HSE06 gives Sr₃ZnN₂O (P4/mmm) (remark: doubtful: two programs disagree under PBEsol) an average nearest-neighbour interatomic distance of 2.214 angstrom and a c-axis lattice parameter of 8.962 angstrom.
AM05+U gives MgTlInZnF6 (F-43m) a volume of 13.5 Å^3/atom.
r2SCANh+SOC predicts that Zn₅S₃SeTe (R3m) has a calculated band-gap energy of 1.01 eV.
vdW-DF predicts that δ-AuSn (P63/mmc) (+2.4% biaxial strain in the (0001) plane, other dimensions held) has a lowest zone-centre optic mode frequency (negative when imaginary) of 39.00 1/cm.
HSE06 gives NbW₃Si₈ (Pmmm) an E_f of -0.41 eV/atom.
HSE06 gives cubic perovskite BaMoO₃ an E_f of -2.33 eV/atom. Measurements on BaMoO3 (Pm-3m) find a formation enthalpy of -1228 kJ/mol (cubic perovskite, powder, 298.15 K, oxygen bomb calorimetry).
PBEsol predicts that SrCa2NSb (P4/mmm) has a lowest zone-centre optic mode frequency (negative when imaginary) of 72.25 1/cm.
r2SCAN gives TaW2CN2 (Cm) a room-temperature resistivity of 22.8 μΩ-cm.
r2SCAN+SOC predicts that TaNb₃V₄Al₄ (Pmm2) has a DOS near EF (about ±0.4 eV) of 0.810 states/eV per atom and a mixing enthalpy with respect to Imma TaVAl and Imma NbVAl of 1.298 meV/atom.
r2SCAN gives Hf₄PdGa (I422) a room-temperature resistivity of 77.8 μΩ-cm.
r2SCAN gives zinc-blende BP (F-43m) (+1.5% shear strain between [110] and [001]) a strain-induced change in total energy of 1.617 meV/atom and a shear stress of 2.960 GPa.
WC gives Yb₂BiTe (R3̄m) a DOS near EF (about ±0.2 eV) of 3.108 states/eV per atom and an average Fermi velocity of 0.848 10⁵ m/s.
HSE06+D3(BJ) predicts that tetradymite-type Sb2SeTe2 (R-3m) (+4.5% shear strain between [1-100] and [0001]) has a strain-induced change in total energy of 5.557 meV/atom and a shear stress of 1.197 GPa.
r2SCAN gives ZrSiC₂ (P6₃mc) a ρ_calc of 4.444 g/cc, an average nearest-neighbour interatomic distance of 1.954 angstrom, a cell parameter a of 3.374 angstrom and a mean distance between the zirconium site and the 4 closest atoms of 2.144 angstrom.
PBEsol predicts that V2CGa (P63/mmc) has a DOS near EF (about ±0.2 eV) of 0.559 states/eV per atom.
HSE06 predicts that L21 NbRu₂Al ((001) biaxial strain, ε∥ = +1.5%, ε⊥ = 0) (remark: without LO-TO splitting) has a highest optical phonon frequency at Γ of 302 1/cm.
PBEsol predicts that LaScCuSi₂ (I4̄m2) has a calculated band-gap energy of 0.00 eV.
MACE-MPA-0 (machine-learned potential) predicts that CoNi₃S₄ (P4̄3m) has a lowest zone-centre optic mode frequency (negative when imaginary) of 84.08 1/cm.
BEEF-vdW gives Pb₂SnSiAs₄ (I4̄) (remark: doubtful: the gap is so narrow that the bands may be inverted) a harmonic average of the effective mass of holes over crystal directions of 0.549 mₑ.
HISS predicts that Rb2CrCl4 (I4/mmm) has a maximum local spin moment of 3.644 μ_B. In the lab, it shows an ordered moment of 3.8 μB (K2NiF4 type, for Cr, 4.3 K, neutron scattering).
PBEsol predicts that alpha-Sn (Fd-3m) (at 0.5 GPa) has a DOS near EF (about ±0.2 eV) of 0.063 states/eV per atom.
HSE06 predicts that Cd₄Zn₂Se₂Te₃S (P1) ((100) in-plane biaxial strain of +1%) has a longest Zn–neighbour distance in the first coordination sphere of 2.708 angstrom and a strain along the (100) plane normal of -0.721 %.
LDA gives SrCaAuSb (F4̄3m) (remark: without LO-TO splitting) a highest optical phonon frequency at Γ of 157 1/cm.
r2SCAN gives Cd₇S₂Se₂Te₃ (C2/m) a ρ_calc of 6.746 g/cc, an average nearest-neighbour interatomic distance of 2.796 angstrom, a cell parameter a of 17.99 angstrom, a lattice parameter b of 4.059 angstrom, a c-axis lattice parameter of 10.13 angstrom and a lattice parameter β (conventional cell) of 112.2 deg.
vdW-DF-cx predicts that montroydite (HgO) (Pnma) ([100]–[001] shear strain: +2.25%) (remark: doubtful: it relaxed to a cell whose proportions differ from the given one's by over 8%; without LO-TO splitting) has a highest optical phonon frequency at Γ of 461 1/cm.
MS0 gives Ga₂AlP₂As (P3m1) ((0001) in-plane biaxial strain of +2.4%) a volume of 22.0 Å^3/atom.
MACE-MPA-0 (machine-learned potential) predicts that Sb₂GeO₅ (Cmc2₁) has a lowest zone-centre optic mode frequency (negative when imaginary) of 31.01 1/cm.
PBEsol gives Sc2In2AlN5 (C2/m) a lowest zone-centre optic mode frequency (negative when imaginary) of 112.0 1/cm, an ε∞ (isotropic average) of 8.726, a Tr(κL)/3 at 300 K of 6.441 W/(m·K), an average κL at 300 K (isotopically pure) of 6.443 W/(m·K) and a zero-frequency electronic refractive index (directional average) of 2.954.
rVV10 predicts that PbZnSSe (P6₃mc) has a harmonic average of the effective mass of holes over crystal directions of 0.483 mₑ, a Hill shear modulus of 14.28 GPa, a polycrystalline Young's modulus (Hill) of 38.28 GPa, a C11 of 71.28 GPa and a C12 of 33.38 GPa.
PET-OMat-S (machine-learned potential) predicts that Y₂ZrC₂N (C2/m) has a transverse acoustic velocity vT in polycrystalline form of 4.087 km/s and a θD from the mean sound velocity of 551.4 K.
r2SCAN predicts that RaS2 (C2/c) has a volume of 32.2 Å^3/atom.
PET-OMAD-S (machine-learned potential) gives Mg₆ZnO₇ (Immm) a bulk modulus of 170 GPa.